Computed values

Na3NpPu3S8 (R-3m) by HSE06 → calculated E<sub>g</sub> (direct) 2.19 eV
C16H20N10O4S2Zn (P-1) by HSE06 → calculated E<sub>g</sub> (direct) 3.67 eV, calculated energy gap including spin-orbit interaction 3.67 eV
orthorhombic Bi<sub>3</sub>SnO<sub>7</sub> (C222<sub>1</sub>) by HSE06 → calculated E<sub>g</sub> (direct) 0.74 eV
monoclinic ordered Sn<sub>0.75</sub>Ge<sub>0.25</sub>Se (Pm) by r²SCAN+rVV10 → calculated E<sub>g</sub> (direct) 1.18 eV, calculated energy gap including spin-orbit interaction 0.74 eV
CuSc2InS4 (Cmcm) by HSE06 → calculated E<sub>g</sub> (direct) 1.07 eV, calculated energy gap including spin-orbit interaction 0.75 eV
monoclinic Rb<sub>3</sub>TlNp<sub>2</sub>S<sub>6</sub> (C2/m) by HSE06 → calculated E<sub>g</sub> (direct) 1.57 eV
orthorhombic NiGeO<sub>3</sub> (Pmma) by r²SCAN+U → calculated E<sub>g</sub> (direct) 2.05 eV
monoclinic ordered Cs<sub>1.5</sub>Rb<sub>0.5</sub>AuP (Pm) by HSE06 → calculated E<sub>g</sub> (direct) 1.38 eV, calculated energy gap including spin-orbit interaction 1.22 eV, calculated E<sub>g</sub>^dir (with SOC) 1.32 eV
trigonal HgSiAsH (P3m1) by HSE06 → calculated E<sub>g</sub> (direct) 2.37 eV, calculated energy gap including spin-orbit interaction 1.78 eV, calculated E<sub>g</sub>^dir (with SOC) 2.31 eV
tetragonal Rb<sub>3</sub>TlF<sub>6</sub> (I4/mmm) by HSE06 → calculated E<sub>g</sub> (direct) 5.87 eV, calculated energy gap including spin-orbit interaction 4.90 eV, calculated E<sub>g</sub>^dir (with SOC) 5.84 eV
orthorhombic SrPb<sub>2</sub>HgF<sub>8</sub> (Pmmm) by r2SCAN → calculated E<sub>g</sub> (direct) 2.96 eV, calculated energy gap including spin-orbit interaction 2.90 eV
monoclinic C<sub>10</sub>H<sub>18</sub>CdO<sub>9</sub> (C2/c) by HSE06 → calculated E<sub>g</sub> (direct) 5.16 eV, calculated energy gap including spin-orbit interaction 5.12 eV
trigonal Rb<sub>2</sub>Cd<sub>2</sub>Si<sub>2</sub>O<sub>7</sub> (P-31m) by r2SCAN → calculated E<sub>g</sub> (direct) 3.61 eV
monoclinic Ir(SH)S (P2<sub>1</sub>/m) by HSE06 → calculated E<sub>g</sub> (direct) 2.48 eV, calculated energy gap including spin-orbit interaction 2.35 eV, calculated E<sub>g</sub>^dir (with SOC) 2.49 eV
monoclinic C<sub>13</sub>H<sub>20</sub>O<sub>4</sub> (C2) by HSE06 → calculated E<sub>g</sub> (direct) 6.63 eV, calculated energy gap including spin-orbit interaction 6.60 eV
RbK2HgF6 (P2_1/c, monoclinic) by HSE06 → calculated E<sub>g</sub> (direct) 1.64 eV, calculated energy gap including spin-orbit interaction 1.67 eV
monoclinic C<sub>8</sub>H<sub>16</sub>N<sub>4</sub>O<sub>2</sub> (P2<sub>1</sub>/c) by HSE06 → calculated E<sub>g</sub> (direct) 6.15 eV, calculated energy gap including spin-orbit interaction 6.15 eV
monoclinic KInF<sub>3</sub> (C2/m) by HSE06 → calculated E<sub>g</sub> (direct) 4.43 eV, calculated energy gap including spin-orbit interaction 3.89 eV
C10H14N2O8P2Zn2 (P21/c) by HSE06 → calculated E<sub>g</sub> (direct) 4.21 eV, calculated energy gap including spin-orbit interaction 4.21 eV
triclinic TlMnGe<sub>2</sub>Cl<sub>8</sub> (P-1) by HSE06 → calculated E<sub>g</sub> (direct) 1.58 eV, calculated energy gap including spin-orbit interaction 1.57 eV
orthorhombic Co<sub>2</sub>PaOsO<sub>8</sub> (Cmmm) by HSE06 → calculated E<sub>g</sub> (direct) 1.35 eV
monoclinic Rb<sub>2</sub>CdAsH (P2<sub>1</sub>/m) by HSE06 → calculated E<sub>g</sub> (direct) 2.17 eV, calculated energy gap including spin-orbit interaction 2.08 eV
TlMgIO6 (P312) by HSE06 → calculated E<sub>g</sub> (direct) 2.28 eV, calculated energy gap including spin-orbit interaction 1.90 eV, calculated E<sub>g</sub>^dir (with SOC) 2.29 eV
BaSrS2 (R-3m) by GW (G0W0 from r²SCAN) → calculated E<sub>g</sub> (direct) 4.32 eV, quasiparticle weight at the valence band maximum 0.77, quasi-particle pole strength at the conduction band bottom 0.82, calculated energy gap including spin-orbit interaction 3.96 eV, calculated E<sub>g</sub>^dir (with SOC) 4.27 eV
monoclinic Sr<sub>2</sub>GaSnN (P2<sub>1</sub>/m) by HSE06 → calculated E<sub>g</sub> (direct) 0.92 eV, calculated energy gap including spin-orbit interaction 0.12 eV, calculated E<sub>g</sub>^dir (with SOC) 0.93 eV
orthorhombic GeSe (Imm2) by HSE06 → calculated E<sub>g</sub> (direct) 1.53 eV, calculated energy gap including spin-orbit interaction 0.93 eV; vs measured: GeSe (Pnma): smallest direct gap = 1.15 eV (single crystal, room-temperature absorption); GeSe (orthorhombic distorted rocksalt, Pnma): band gap = 1.1 eV
orthorhombic ZnScInSe<sub>3</sub> (Cmcm) by r²SCAN+rVV10 → calculated E<sub>g</sub> (direct) 1.41 eV
tetragonal Ba<sub>2</sub>Sr<sub>2</sub>P<sub>2</sub>O (I4/mmm) by HSE06 → calculated E<sub>g</sub> (direct) 1.24 eV, calculated energy gap including spin-orbit interaction 1.20 eV
monoclinic Gd<sub>5</sub>As<sub>2</sub>O<sub>10</sub>I (C2/m) by r2SCAN → calculated E<sub>g</sub> (direct) 3.29 eV, calculated energy gap including spin-orbit interaction 3.22 eV
trigonal Rb<sub>2</sub>Sc<sub>2</sub>In<sub>2</sub>O<sub>7</sub> (P-31m) by HSE06 → calculated E<sub>g</sub> (direct) 4.21 eV, calculated energy gap including spin-orbit interaction 4.20 eV
monoclinic W<sub>2</sub>OF<sub>8</sub> (P2/c) by HSE06 → calculated E<sub>g</sub> (direct) 2.07 eV
monoclinic Ba<sub>2</sub>TaN<sub>3</sub> (C2/c) by HSE06 → calculated E<sub>g</sub> (direct) 3.01 eV, calculated energy gap including spin-orbit interaction 2.99 eV, calculated E<sub>g</sub>^dir (with SOC) 3.00 eV